First-principles data

Compound, Symmetry, System, measured, Theory, Remark, Result
Sn7Pt4Mg, "I-42m, tetragonal", -, -, GGA-PBEsol, -, shear elastic modulus 35 GPa; elastic modulus (E) 94 GPa
Zr16Li31N31, "P3m1, trigonal", -, -, r2SCAN meta-GGA, -, shear elastic modulus 114 GPa; elastic modulus (E) 267 GPa
CdK2O2, "Pbcn, orthorhombic", neutral Cd vacancy defect (Vac_Cd), -, r2SCAN meta-GGA, -, total magnetic moment change ΔM upon vacancy formation 2 Bohr magnetons
Rb2SiO3, "Cmce, orthorhombic", -, -, r2SCAN meta-GGA, -, calculated band gap Eg 4.5 eV
Zr2O6Te, "P2_1, monoclinic", -, -, DD-r2SCANH with spin-orbit coupling, -, calculated band gap Eg 5.1 eV
cubic AlLaO3, "Pm-3m, cubic", -, AlLaO3 (R-3c): bulk modulus 195.8 GPa (average of Carpenter et al.'s measured elastic constants), r2SCAN meta-GGA, -, B0 212 GPa
TcTe7S4O28, "P1, triclinic", -, -, r2SCAN+rVV10, -, cell volume per atom 14 A^3/atom
W3Ge, "P4/nmm, tetragonal", -, -, r2SCAN meta-GGA, -, crystal density 16.70 g cm⁻³; E_hull (compound itself excluded from the hull) 54 meV/atom; cohesive energy per atom 6.90 eV/atom; DOS at the Fermi level 0.20 per eV per atom
In26Zr, "I4/mmm, tetragonal", Zr at infinite dilution, -, GGA-PBEsol, -, enthalpy of solution of the dopant 0.04 eV; dopant solution energy at the solubility limit 1.23 eV; volume change per dopant atom -15.9 Å^3
Y2LaS4, "R-3m, rhombohedral", -, -, r2SCAN+rVV10, -, shear elastic modulus 20 GPa; elastic modulus (E) 51 GPa
BeGaB3O7, Pnna, -, -, HSE06 hybrid DFT, -, net magnetic moment μ 0.0 Bohr magnetons per atom
Sn4B2O11, "P2, monoclinic", -, -, r2SCAN meta-GGA, -, net magnetic moment μ 0.0 Bohr magnetons per atom
La5Ge3C, P63/mcm, (10-12) surface, -, r2SCAN meta-GGA, -, surface energy 0.8 J m-2
Ga3Ir2Rh2Mn(111), "F-43m, cubic", -, -, r2SCAN meta-GGA, -, surface energy 2.0 J m-2
CeSc3In4B8O24(10-14), "R-3, rhombohedral", -, -, r2SCAN meta-GGA, may be polar, surface energy 1.1 J m-2
CuNi3Mg2(11-26), "R-3m, rhombohedral", no spin, -, r2SCAN meta-GGA, -, WF 4.1 eV
BaMo2S3, P-1, -, -, r2SCAN meta-GGA, -, net magnetic moment μ 0.0 Bohr magnetons per atom
Sr2LiSiF, "Pmma, orthorhombic", -, -, HSEsol, -, crystal density 3.01 g cm⁻³; E_hull (compound itself excluded from the hull) 122 meV/atom
V5O12(001), "P-1, triclinic", -, -, r2SCAN+U, -, energy change upon H2O adsorption on a metal or metalloid ion -0.53 eV; energy change upon NH3 adsorption on a metal or metalloid ion -0.69 eV; cation-site adsorption energy of H2O relative to that of NH3 0.16 eV
Cu3ZnTi24Se48I, Pm, -, -, r2SCAN+rVV10, -, layer exfoliation energy 23.0 meV Å⁻²
Rh4CoGe2, "P4/mmm, tetragonal", -, -, r2SCAN meta-GGA, -, cell volume per atom 14 A^3/atom
L10 PtFe, -, -, volume 13.70 Å³/atom (diffraction), r2SCAN meta-GGA, -, cell volume per atom 14 A^3/atom
PbGe12Si11O48, "C2, monoclinic", -, -, HSE06 hybrid DFT, -, calculated band gap Eg 4.5 eV
AlCo2B2, "Pmmm, orthorhombic", -, -, r2SCAN meta-GGA, the magnetic order is undecided, net magnetic moment μ 0.2 Bohr magnetons per atom